crystal & space group & system & theory & remark & result & experiment \\
\hline
TiSn$_{2}$Se$_{6}$ (titanium tin selenide) & #12 & (001)-plane biaxial strain: -2% & r2SCAN+rVV10 & - & unit-cell parameter a 13.59 Å; cell parameter along the b axis 3.666 Å; lattice constant c 9.200 Å; volumetric mass density 5.707 g/cm^3; average nearest-neighbor distance 2.623 Å; distance from tin to the closest atom in its first coordination shell 2.663 Å & - \\
intermetallic W$_{3}$Zn$_{2}$CdIn$_{6}$ & #69 & - & PET-OMAD-S (machine-learned potential) & - & modulus of rigidity (Hill average) 75.24 GPa; E$_{VRH}$ 190.5 GPa; Poisson's ratio (Voigt–Reuss–Hill average) 0.266; polycrystalline longitudinal sound velocity 4.549 km/s; polycrystalline transverse sound velocity 2.570 km/s; elastic Debye temperature θ$_{D}$ 324.6 K & - \\
TiVNi & I4mm & on the lattice of TiNbNi & DFT-r2SCAN & - & DOS within ~0.2 eV of E$_{F}$ 0.867 states/eV per atom; ⟨v$_{F}$⟩ 2.380 10⁵ m/s; directionally averaged bare plasma frequency 3.066 eV; in-plane Drude plasma frequency 3.184 eV; free-carrier plasma energy in the c direction 2.815 eV; mean ρ$_{0}$ × λ over crystal directions 14.88 10⁻¹⁶ Ω m² & - \\
ZnCu$_{2}$GeS$_{3}$Te & #8 & - & DFT-r2SCAN & - & direction-averaged hole mass m$_{h}$ (harmonic mean) 0.298 m₀ & - \\
Ti$_{2}$Ga$_{3}$N$_{5}$ (titanium gallium nitride) & #44 & - & DFT-PBEsol & - & elastic Debye temperature θ$_{D}$ 559.6 K & - \\
AuYOSe & #67 & - & DFT-HSE06 & - & theoretical minimum direct band gap 1.260 eV & - \\
Cs$_{2}$TeBr$_{4}$I$_{2}$ & #139 & - & DFT-HSE06 & - & formation energy from the elements -1.13 eV per atom & - \\
Ca$_{4}$TeO$_{3}$ & #221 & - & DFT-r2SCAN & - & average volume per atom 19.8 Å³ per atom & - \\
TlMgBiBr$_{6}$ (thallium magnesium bismuth bromide) & #149 & - & DFT-r2SCAN & - & average volume per atom 35.8 Å³ per atom & - \\
InGe2Te3 & P-3m1 & - & DFT (LDA) & without LO-TO splitting & highest optical phonon frequency at Γ 163 cm-1 & - \\
AgGa$_{2}$BiSe$_{2}$ (silver gallium bismuth selenide) & #119 & - & DFT-r2SCAN & - & average volume per atom 27.4 Å³ per atom & - \\
SrPtO3 & P63mc & - & DFT-PBEsol & - & direction-averaged hole mass m$_{h}$ (harmonic mean) 2.054 m₀; stiffness matrix element C11 101.7 GPa; stiffness matrix element C12 30.49 GPa; stiffness matrix element C13 28.57 GPa; stiffness matrix element C33 272.8 GPa & - \\
B2 CuPd & #221 & - & DFT (LDA) & - & average volume per atom 12.6 Å³ per atom & volume 13.34 Å³/atom (diffraction) \\
L12 Pd$_{3}$Ti & - & (001)-plane biaxial strain: +2% & HSEsol & without LO-TO splitting & highest optical phonon frequency at Γ 225 cm-1 & - \\
Ti4GaSiN2 & P-6m2 & - & DFT-r2SCAN & - & average volume per atom 12.6 Å³ per atom & - \\
MgNiO$_{2}$ (magnesium nickel oxide) & #141 & (001)-plane biaxial strain: +2% & DFT-HSE06 & not the ground state & average volume per atom 9.5 Å³ per atom & - \\
KAg$_{3}$ZrSe$_{4}$ (potassium silver zirconium selenide) & #215 & [110] axis strained by +1.6%, remaining dimensions unchanged & DFT-PBEsol & without LO-TO splitting & highest optical phonon frequency at Γ 285 cm-1 & - \\
Cs3TaTe2Po2 & #42 & - & DFT-HSE06 & without LO-TO splitting & highest optical phonon frequency at Γ 220 cm-1 & - \\
HfSn$_{2}$S$_{3}$Se$_{3}$ & #156 & - & PET-OMat-S+D3(BJ) (machine-learned potential) & - & modulus of rigidity (Hill average) 22.25 GPa; E$_{VRH}$ 55.78 GPa; stiffness matrix element C11 122.5 GPa; stiffness matrix element C12 33.66 GPa; stiffness matrix element C13 12.53 GPa; stiffness matrix element C33 38.24 GPa & - \\
SrPdF$_{6}$ (strontium palladium fluoride) & #225 & - & DD-RSH-CAM & - & theoretical E$_{gap}$ 9.22 eV & - \\
SnTaNbO6 & Cm & - & DFT-PBEsol & - & average volume per atom 14.4 Å³ per atom & - \\
Cd2ScIn3O8 & R-3m & - & CAM-B3LYP & - & theoretical E$_{gap}$ 5.96 eV & - \\
intermetallic TaRu$_{3}$ & #139 & - & DFT (LDA) & - & DOS within ~0.2 eV of E$_{F}$ 1.042 states/eV per atom; ⟨v$_{F}$⟩ 4.480 10⁵ m/s & - \\
BeCdSi2P4 & I-4 & - & DFT-PBEsol & without LO-TO splitting & highest optical phonon frequency at Γ 528 cm-1 & - \\